First-principles data

| crystal | symmetry | system | functional | remark | atomic volume [Å3/atom] | experimental value |
|---|---|---|---|---|---|---|
| triclinic AlGaHgSeTe3 | P1, #1 | - | GGA-PBEsol | - | 30.0 | - |
| Ti3Ta3C2N4 | P3m1 | - | r2SCAN+SOC | - | 10.3 | - |
| open-framework silicon (Si24) | Cmcm, #63 | - | GFN1-xTB (tight binding) | - | 23.7 | Si (Fd-3m): volume = 20.02 Å³/atom (298 K, diffraction) |
| tetragonal Mo5Sc | P4/mmm, #123 | - | SOGGA | - | 15.9 | - |
| monoclinic WMoSc2Mg2O8 | C2/m, #12 | uniaxially strained by -1.5% along [010] | PET-OMat-S (machine-learned potential) | not the ground state; doubtful: it relaxed to a cell whose proportions differ from the given one's by over 8% | 12.5 | - |
| CoPd3 | P4/mmm | - | r2SCAN meta-GGA | - | 14.1 | - |
| monoclinic SnGe3S4 | Pm, #6 | (001) biaxial strain, ε = -1.2% | rVV10 | - | 22.7 | - |
| Ta3Cr | P4/mmm | - | WC | - | 16.1 | - |
| L12 Pt3Mn | - | (110) biaxial strain, ε = +0.8% | r2SCAN meta-GGA | - | 15.1 | unstrained Pt3Mn (Pm-3m): volume = 14.80 Å³/atom (diffraction) |
| monoclinic Bi4CaSrO8 | Cm, #8 | - | HSE06+D3(BJ) | - | 16.7 | - |
| tetragonal Mo6NbTa | P4/mmm, #123 | (100) biaxial strain, ε = +2% | r2SCAN+SOC | - | 16.5 | - |
| hexagonal Te2Se | P63mc, #186 | - | CHGNet 0.3.0+D3(BJ) (machine-learned potential) | doubtful: it relaxed to a cell whose proportions differ from the given one's by over 8% | 26.9 | - |
| tetragonal lanthanum orthophosphate | I41/a, #88 | - | r2SCAN meta-GGA | - | 12.4 | LaPO4 (P21/c): volume = 12.74 Å³/atom (diffraction) |
| monoclinic GaInSb2Se2 | Pm, #6 | - | PET-OMAD-S+D3(BJ) (machine-learned potential) | - | 28.2 | - |
| Sr2Mg2SiGe | Pmc21 | - | HSE06 hybrid DFT | - | 25.6 | - |
| orthorhombic Nb2Zr2CN3 | Cmmm, #65 | - | r2SCAN meta-GGA | - | 11.6 | - |
| InGa2AlP4 | P-42m | +1% biaxial strain in the (001) plane | r2SCAN meta-GGA | - | 21.8 | - |
| tetragonal CuTiHf | P4/nmm, #129 | - | HSE06 hybrid DFT | - | 17.1 | - |
| tetragonal GaAlPt2Ge2 | P-4m2, #115 | - | AM05 | - | 17.4 | - |
| La3As2Bi | P-3m1 | - | MACE-MPA-0 (machine-learned potential) | - | 32.0 | - |
| cubic PdRuZr2 | Fm-3m, #225 | - | r2SCAN-L | - | 18.1 | - |
| monoclinic InB3SbAs3 | Pm, #6 | - | HISS | - | 17.6 | - |
| trigonal InSc2N3 | P-3m1, #164 | at 4 GPa | r2SCAN meta-GGA | - | 11.7 | - |
| tetragonal Na2FrAsTe4 | I-42m, #121 | - | DFT-LDA | - | 36.9 | - |